{"formula": "Cs₂MoOBr₅", "sg": "I4mm, tetragonal", "case": "(001)-plane biaxial strain: -3%", "xc": "CHGNet 0.3.0 (machine-learned potential)", "volume per atom [A^3/atom]": 35.9}
{"formula": "Cd2Zn2SSe3", "sg": "Amm2", "xc": "r²SCAN+SOC", "volume per atom [A^3/atom]": 24.8}
{"formula": "Pd3CuAu2In6", "sg": "R-3", "xc": "GGA-PBEsol", "volume per atom [A^3/atom]": 20.3}
{"formula": "MgBeGe₂As₄", "sg": "I-4, tetragonal", "xc": "GGA-PBEsol", "volume per atom [A^3/atom]": 22.0}
{"formula": "Bi4As2S3", "sg": "P-3m1", "xc": "r²SCAN+D3(BJ)", "volume per atom [A^3/atom]": 26.3}
{"formula": "Ni₂Si", "sg": "Pmmn, orthorhombic", "measured": "Ni2Si (P63/mmc): volume 10.22 Å³/atom (diffraction)", "xc": "r²SCAN+rVV10", "volume per atom [A^3/atom]": 10.7}
{"formula": "LiBeP", "sg": "R-3m, rhombohedral", "measured": "LiBeP (P4/nmm): volume 13.15 Å³/atom (diffraction)", "xc": "SCAN+rVV10", "remark": "doubtful: the cell isn't fully relaxed", "volume per atom [A^3/atom]": 13.1}
{"formula": "α-ZnP₂", "sg": "P4₃2₁2, tetragonal", "case": "under uniaxial strain of -2.25% in the [001] direction", "measured": "unstrained ZnP2 (P41212): volume 19.99 Å³/atom (diffraction)", "xc": "GGA-PBEsol", "volume per atom [A^3/atom]": 19.1}